Computed values

We ran vdW-DF-cx on a (001)-oriented surface of InCuAu (space group I4/mmm, No. 139) (thickness t = 6.8 Å) and found that its density of states within about 0.2 eV of the Fermi level is 0.446 states/eV per atom.
When a (110)-oriented surface of Zn2CuY3 (space group P4/mmm, No. 123) (thickness t = 9.8 Å) is calculated with WC, the density of states within about 0.2 eV of the Fermi level is 0.983 states/eV per atom.
When a (100)-oriented surface of In5Ag4 (space group C2/m, No. 12) (thickness t = 10.0 Å) is calculated with HISS (remark: doubtful), the density of states within about 0.2 eV of the Fermi level is 0.238 states/eV per atom.
When a (110)-oriented film of Pt5Rh4 (≈12-Å-thick layer, film plane {100} in the underlying cubic frame, outermost Pt exchanged for Ir) is calculated with DFT-r2SCAN, the density of states within about 0.2 eV of the Fermi level is 1.504 states/eV per atom.
When the (100) surface of SrMg2PtGe (space group I4mm) (8.8 Å film) is calculated with optB86b-vdW, the density of states within about 0.2 eV of the Fermi level is 0.548 states/eV per atom.
We ran mTASK on a (100)-oriented film of Ga2HfY2 (with a thickness of about 14 Å, orientation given in the ordered crystal's own axes) and found that its density of states within about 0.2 eV of the Fermi level is 0.789 states/eV per atom.
We ran DFT-HSE06 on a (110)-oriented surface of ordered ZrIn0.5Al0.5 (space group Pmmm, No. 47) (thickness t = 10.0 Å) and found that its density of states within about 0.2 eV of the Fermi level is 0.589 states/eV per atom.
When a (100)-oriented surface of AlZnFe2 (space group I-4m2, No. 119) (thickness t = 5.4 Å) is calculated with r2SCAN+rVV10, the density of states within about 0.2 eV of the Fermi level is 0.629 states/eV per atom and the largest spin moment on one atom is 2.935 μB.
We ran DFT-r2SCAN on a (100)-oriented surface of Ni2CoMo (space group I4/mmm, No. 139) (thickness t = 8.7 Å) and found that its density of states within about 0.2 eV of the Fermi level is 1.099 states/eV per atom.
When CrV4 (space group R-3m, No. 166) is calculated with DFT (LDA), the density of states within about 0.2 eV of the Fermi level is 1.393 states/eV per atom.
When V2MoSi (space group Ama2) is calculated with DFT-HSE06, the density of states within about 0.2 eV of the Fermi level is 0.334 states/eV per atom.
When a (10-10)-oriented film of GaIn2Mg3Ca3 (with a thickness of about 14 Å, orientation given in the ordered crystal's own axes) is calculated with HISS (remark: doubtful), the density of states within about 0.2 eV of the Fermi level is 0.418 states/eV per atom.
When a (110)-oriented surface of GaAgScLa (space group F-43m, No. 216) (thickness t = 12.6 Å) is calculated with DFT-r2SCAN, the density of states within about 0.2 eV of the Fermi level is 0.777 states/eV per atom.
We ran DFT-HSE06 on BaYPd2Ga2 (space group P-3m1) and found that its density of states within about 0.2 eV of the Fermi level is 0.624 states/eV per atom.
We ran HSEsol on a (10-10) film of Mn3Sn (about 9 Å thick, with Pt for the outermost Sn) and found that its density of states within about 0.2 eV of the Fermi level is 0.325 states/eV per atom, its spin polarisation near the Fermi level is -22.78 % and its largest spin moment on one atom is 4.144 μB.
When Al3PtCo2Zr3 (space group P-62m, No. 189) is calculated with DFT-PBEsol, the density of states within about 0.2 eV of the Fermi level is 0.583 states/eV per atom, the shear modulus (Hill average) is 64.46 GPa, the Young's modulus (Hill average) is 170.3 GPa, the elastic constant C11 is 244.5 GPa, the elastic constant C12 is 92.44 GPa and the elastic constant C13 is 141.2 GPa.
We ran BEEF-vdW on Ni2La2GeSi (space group P-6m2, No. 187) and found that its density of states within about 0.2 eV of the Fermi level is 0.945 states/eV per atom.
We ran DFT-HSE06 on the (110) surface of Ir2ZnGa (space group P4/mmm) (6.4 Å film) and found that its density of states within about 0.2 eV of the Fermi level is 0.319 states/eV per atom.
When a (11-20)-oriented surface of BiCo2O6 (space group P-31m, No. 162) (thickness t = 4.9 Å) is calculated with DFT-PBEsol, the density of states within about 0.2 eV of the Fermi level is 0.643 states/eV per atom, the spin polarisation near the Fermi level is -56.45 % and the largest spin moment on one atom is 0.940 μB.
When a (110)-oriented surface of IrGe2 (space group Fm-3m, No. 225) (thickness t = 16.7 Å) is calculated with WC, the density of states within about 0.2 eV of the Fermi level is 0.441 states/eV per atom.
We ran DFT-HSE06 on the (0001) surface of PtPd3Bi8 (space group R-3) (11.7 Å film) and found that its density of states within about 0.2 eV of the Fermi level is 0.358 states/eV per atom.
We ran DFT-PBEsol on the (10-10) surface of Sc3PtGa2Al3 (space group P-62m) (17.3 Å film) and found that its density of states within about 0.2 eV of the Fermi level is 0.495 states/eV per atom.
We ran DFT-r2SCAN on a (110)-oriented surface of WVNbTa (space group F-43m, No. 216) (thickness t = 9.0 Å) and found that its density of states within about 0.2 eV of the Fermi level is 1.120 states/eV per atom.
When a (101)-oriented surface of RhIrTi4 (space group P4/mmm, No. 123) (thickness t = 8.7 Å) is calculated with DFT-r2SCAN, the density of states within about 0.2 eV of the Fermi level is 0.839 states/eV per atom.
When the (001) surface of Ti3TaMo8 (space group Immm) (4.8 Å film) is calculated with DFT-r2SCAN, the density of states within about 0.2 eV of the Fermi level is 1.377 states/eV per atom.
We ran BEEF-vdW on a (110)-oriented surface of Ga2Au8Sb (space group C2/m, No. 12) (thickness t = 11.2 Å) (remark: doubtful) and found that its density of states within about 0.2 eV of the Fermi level is 0.305 states/eV per atom.
We ran OFR2 on InPd2U2 (space group P4/mbm, No. 127) and found that its density of states within about 0.2 eV of the Fermi level is 1.656 states/eV per atom, its spin polarisation near the Fermi level is 52.00 % and its largest spin moment on one atom is 2.097 μB. Measurements on InPd2U2 (P4/mbm) find an ordered moment of 1.6 μB (for U, 10 K, neutron diffraction).
When Co2ZnSn4 (space group R-3m) is calculated with r2SCAN+rVV10, the density of states within about 0.2 eV of the Fermi level is 0.456 states/eV per atom.
We ran DFT (LDA) on a (010)-oriented surface of HgSn5Se6 (space group C2/m, No. 12) (thickness t = 6.3 Å) and found that its density of states within about 0.2 eV of the Fermi level is 0.302 states/eV per atom.
We ran DFT-PBEsol on NpOSe (space group P4/nmm) (remark: doubtful) and found that its density of states within about 0.2 eV of the Fermi level is 2.020 states/eV per atom and its spin polarisation near the Fermi level is 99.55 %.
We ran DFT-HSE06 on the (001) surface of Sc2InN (space group Cmcm) (6.7 Å film) and found that its density of states within about 0.2 eV of the Fermi level is 0.384 states/eV per atom.
We ran DFT-r2SCAN on the (001) surface of MnFeB3 (space group Cmcm) (5.9 Å film) and found that its density of states within about 0.2 eV of the Fermi level is 0.310 states/eV per atom, its spin polarisation near the Fermi level is -33.29 % and its largest spin moment on one atom is 2.950 μB.